rev-vdW-DF2 run on Ge₂SiC [P6̄m2], at 4 GPa finished: volume = 16.9 Å³ per atom
GFN1-xTB (tight binding) run on ZrTi₂VC₄ [Pmmm], (001)-plane biaxial strain: -3.6% finished: volume = 9.6 Å³ per atom
PBE run on Hf₅NbC₆ [C2/m], (001)-plane biaxial strain: -2% finished: volume = 11.9 Å³ per atom
PET-MAD-S 1.6 (machine-learned potential) run on B2Al4NAs5 [P3m1] finished: volume = 18.5 Å³ per atom
LDA run on La₂AlRuO₆ [P4/mmm] finished: volume = 11.2 Å³ per atom
PBE+D3(BJ) run on Bi₂SeTe₂ [Cm] finished: volume = 30.8 Å³ per atom
LDA run on HfIrSi [P6̄2m] finished: volume = 15.2 Å³ per atom
PET-OMat-S+D3(BJ) (machine-learned potential) run on hafnium zirconate [Pc] finished: volume = 11.6 Å³ per atom
PBE run on ditantalum pentoxide [Cmmm], (100)-plane biaxial strain: +1% finished: volume = 14.2 Å³ per atom [experimental value: unstrained Ta2O5 (Pmmm): volume 12.73 Å³/atom (diffraction)]
PET-OMAD-S (machine-learned potential) run on Ru₄GeSi₃ [R3], (0001)-plane biaxial strain: +2% finished: volume = 13.5 Å³ per atom
PBE run on BaCaTi₂O₆ [P4/mmm], (110)-plane biaxial strain: -0.8% finished: volume = 12.2 Å³ per atom
rev-vdW-DF2 run on Pt₅S₇Se₃ [P3m1], +1.6% [11̄00] uniaxial strain finished: volume = 18.9 Å³ per atom